We ran rev-vdW-DF2 on orthorhombic SnMoS4 (Pmma, orthorhombic) ((010) plane strained biaxially by +0.8%) and found that its V/N is 20.2 Å3/atom. We ran DFT-PBEsol on tetragonal BaAg2PbSi (I4mm, tetragonal) and found that its V/N is 24.3 Å3/atom. Experiment gives Hf3N4 (I-43d) a volume of 10.75 Å³/atom (diffraction). We ran DFT-PBEsol on orthorhombic hafnium(IV) nitride (Pnma, orthorhombic) and found that its V/N is 11.9 Å3/atom. Measurements on USb2 (P4/nmm) find a volume of 26.59 Å³/atom (diffraction). When USb2 (Pnma) is calculated with MACE-MPA-0 (machine-learned potential), the V/N is 27.0 Å3/atom. We ran DFT-PBEsol on tetragonal Fe3AlSiGe (P4/nmm, tetragonal) and found that its V/N is 11.1 Å3/atom. We ran rMS-RPBEl on hexagonal CaPt6B2 (P6/mmm, hexagonal) (3 GPa) and found that its V/N is 16.0 Å3/atom. We ran r2SCAN+rVV10 on trigonal Mo3TaSe8 (P-3m1, trigonal) and found that its V/N is 21.0 Å3/atom. We ran DFT-PBEsol on monoclinic Ta2W5 (C2/m, monoclinic) ((001) plane strained biaxially by +1%) and found that its V/N is 16.3 Å3/atom. When orthorhombic Sn2Pb3Si3 (Amm2, orthorhombic) ((001) plane strained biaxially by -0.75%) is calculated with DFT-r2SCAN, the V/N is 31.0 Å3/atom. We ran PET-OMat-S (machine-learned potential) on rhombohedral Mg3HgTeSe3 (R3m, rhombohedral) and found that its V/N is 29.5 Å3/atom. Measurements on unstrained Mo2S3 (P21/m) find a volume of 16.48 Å³/atom (diffraction). When monoclinic dimolybdenum trisulfide (P2_1/m, monoclinic) (+1% [010] uniaxial strain) is calculated with GFN1-xTB (tight binding) (remark: doubtful: it relaxed to a cell whose proportions differ from the given one's by over 8%), the V/N is 18.8 Å3/atom. When triclinic C12H18Cd2Cl4N6Te2 (P-1, triclinic) is calculated with DFT (LDA), the V/N is 11.9 Å3/atom. We ran r2SCAN+rVV10 on triclinic Hf4TaNbSe6Te6 (P1, triclinic) and found that its V/N is 27.1 Å3/atom. We ran DFT-r2SCAN on tetragonal V2Pb (I4/mmm, tetragonal) and found that its V/N is 16.6 Å3/atom. Experimentally, unstrained ZnSiO3 (C2/c) has a volume of 11.05 Å³/atom (diffraction). We ran DFT-PBEsol on ilmenite-type ZnSiO3 (R-3) (-1% biaxial strain in the (10-10) plane) and found that its V/N is 8.9 Å3/atom. We ran rigid-ion Morse (force field) on Ba2SnTiO6 (Fm-3m) and found that its V/N is 13.4 Å3/atom.